Formula	Symmetry	Theory	Remark	Result	experiment
SnZnCu2Se4	I-42m	GGA-PBEsol	-	volume 22.6 Å³ per atom	volume 22.93 Å³/atom (diffraction)
MgCu2SiTe3S(010)	Cm	RPBE	-	H adsorption energy (RPBE) 0.60 eV	-
MgPbF6(01-15)	R-3	r2SCAN+rVV10	perhaps lowered by a distortion	surface energy per unit area 0.69 J/m2	-
BeHgSe2(110)	I-42d	band alignment (HSE06, as a correction to r2SCAN+rVV10)	-	HER driving force of conduction-band electrons at pH 7 from HSE06 -0.12 eV; HSE06 driving force for water oxidation at pH 7 0.79 eV; minimum HSE06 band-edge margin of the lowest-energy surface for straddling the water redox potentials at neutral pH -0.12 eV	-
ThTe2Br2	C2/m	r2SCAN+rVV10	-	G-modulus 11 GPa; modulus of elasticity in tension 28 GPa	-
alpha-Zr5Si4(302)	-	r²SCAN	-	vacuum work function 3.86 eV	-
Al3Sr3Ge2SbO14	P321	G₀W₀@r2SCAN (with r2SCAN's spin-orbit coupling added)	-	calculated smallest direct gap from G0W0 with spin-orbit coupling 6.64 eV; calculated minimum direct gap minus fundamental gap from G0W0 with spin-orbit coupling 0.07 eV	-
Sc6SiS4	Cmcm	r2SCAN+rVV10	-	G-modulus 49 GPa; modulus of elasticity in tension 126 GPa	-
Nd5Sb4Te	I4/m	r2SCAN+rVV10	-	formation energy -1.54 eV atom⁻¹	-
Y3C	P-3m1	r2SCAN+D4	-	theoretical density 4.51 g/cm³; energy above the convex hull of competing phases 43 meV atom⁻¹; electronic DOS g(E_F) 0.59 per eV per atom	-
ScNbB3	Cmcm	r²SCAN	-	G-modulus 211 GPa; modulus of elasticity in tension 485 GPa	-
InRbTe2	I4/mcm	r²SCAN	-	formation energy -0.91 eV atom⁻¹	-
SnGaNb6	Pm-3	r²SCAN	-	volume 17.9 Å³ per atom	-
PrKTe2	R-3m	r2SCAN+rVV10	-	G-modulus 19 GPa; modulus of elasticity in tension 46 GPa	-
Zr4AlN3	P63/mmc	revTPSS	-	formation energy -1.53 eV atom⁻¹	-
Mg3Au2Zn	P-3m1	r²SCAN	-	G-modulus 29 GPa; modulus of elasticity in tension 77 GPa	-